Be3O4Zn (space group I-42m) / r²SCAN+rVV10 / modulus of rigidity (Hill average): 114.7 GPa / Hill-averaged Young's modulus: 289.9 GPa / C11: 314.9 GPa / C12: 153.5 GPa / C13: 158.3 GPa
Rb4Se4Ti (space group P-43m) / MACE-MPA-0 (machine-learned potential) / modulus of rigidity (Hill average): 8.13 GPa / Hill-averaged Young's modulus: 20.46 GPa / C11: 28.76 GPa / C12: 6.86 GPa / C44: 6.64 GPa
C2N3Ti5 (space group C2/m) / PET-OMat-S (machine-learned potential) / modulus of rigidity (Hill average): 183.1 GPa / Hill-averaged Young's modulus: 440.7 GPa / ν_VRH: 0.203 / aggregate compressional wave velocity V_P: 9.768 km/s / polycrystalline transverse sound velocity: 5.962 km/s / Debye temperature Θ_D from the average sound velocity: 914.7 K; vs experiment: C2N3Ti5 (alloy, Fm-3m): Young's modulus 459 GPa (298 K, sound velocity), Poisson's ratio 0.212 (298 K, sound velocity); TiC0.40N0.60 (rocksalt (B1), Fm-3m): shear modulus 200 GPa (ceramic, 300 K, surface Brillouin scattering)
ordered GaP0.5As0.5 (space group Cm) / DFT-PBE / modulus of rigidity (Hill average): 45.82 GPa / Hill-averaged Young's modulus: 112.4 GPa / ν_VRH: 0.227 / empirical-model Hv: 6.918 GPa / aggregate compressional wave velocity V_P: 5.318 km/s